Computed values

| compound | space group | case | method | remark | result | experimental value |
|---|---|---|---|---|---|---|
| CsCu3STe | Cm | - | r2SCAN | - | volume 30.6 Å^3/atom | - |
| VTa$_3$N$_4$ | No. 187 | neutral tantalum antisite on the vanadium site, 32-atom cell | HSE06 | - | computed energy of the lowest unoccupied state relative to the highest occupied state 0.000 eV | - |
| Hf$_2$Cu$_2$Sc$_2$AsS$_7$ | No. 11 | middle pair | HSE06 | - | computed energy of the lowest unoccupied state relative to the highest occupied state 0.000 eV | - |
| Cu$_4$Pd$_7$Ti | No. 164 | (10$\bar{1}$0) slab, 3.7 Å film | PBEsol | - | vacuum work function 4.85 eV | - |
| SnHfPb$_2$O$_6$ | No. 146 | gallium-for-lead substitution (site 1 of 2), 1 in 6 | HSE06 | doubtful: it includes the strain energy of another functional's geometry | energy of substitution 0.92 eV | - |
| SnS | No. 87 | - | MACE-MPA-0 (machine-learned potential) | - | ΔE$_f$ -0.37 eV/atom | SnS (Pnma): formation enthalpy -100 kJ/mol (298 K) |
| β-Sb$_2$O$_3$ | - | - | MACE-MPA-0 (machine-learned potential) | - | volume 18.8 Å^3/atom | volume 16.56 Å³/atom (diffraction) |
| Co$_2$RbSe$_2$ | No. 139 | - | MACE-MPA-0 (machine-learned potential) | - | stiffness matrix element C44 17.78 GPa; Hill-averaged Poisson ratio 0.249; aggregate compressional wave velocity V$_P$ 3.191 km s⁻¹; aggregate shear-wave velocity V$_S$ 1.843 km s⁻¹; θ$_D$ from elastic constants 219.2 K | - |
| CGeSi$_3$ | No. 44 | - | HSE06 | - | electronic density of states near the Fermi level (within about 0.4 eV) 0.039 states/eV per atom | - |
| MgGa2Te4 | I-4 | Ca substituting for Mg, 1 in 5 | TM | doubtful: it includes the strain energy of another functional's geometry | energy of substitution -0.75 eV | - |
| VTi$_6$ZrN$_4$ | No. 38 | neutral titanium vacancy (site 2 of 3), 24-atom cell | PBEsol | - | electronic density of states near the Fermi level (within about 0.4 eV) 0.604 states/eV per atom | - |
| Cs2SnCl6 | P-3m1 | - | HSE06 | - | computed widest DOS gap near the Fermi level E$_F$ 4.139 eV; computed energy of the lowest unoccupied state relative to the highest occupied state 4.139 eV | Cs2SnCl6 (vacancy-ordered double perovskite, Fm-3m): band gap 3.9 eV |
| Cu$_2$NiMn | No. 139 | (100) slab, 5.3 Å film | r2SCAN | - | total magnetic moment per atom 1.19 μB per atom | - |
| Mg$_2$SiO$_4$ | No. 164 | indium-for-silicon substitution, 25% In | r2SCAN | - | total spin moment per cell 1 Bohr magnetons; largest atomic spin magnetic moment 0.264 Bohr magnetons | - |
| In8Se7S | R3m | - | MACE-MPA-0+D3(BJ) (machine-learned potential) | - | ΔE$_f$ -0.52 eV/atom | - |
| PdNi$_5$Co$_6$Fe$_4$ | No. 1 | - | MACE-MPA-0 (machine-learned potential) | doubtful: the cells may differ in a second way, such as a distortion that only some of them made, so their differences needn't come from the stated change | E$_{mix}$ (ref. Fe$_2$Co$_3$Ni$_3$ and Fe$_2$Co$_3$Pd$_3$, both C2/m) 12.75 meV/atom | - |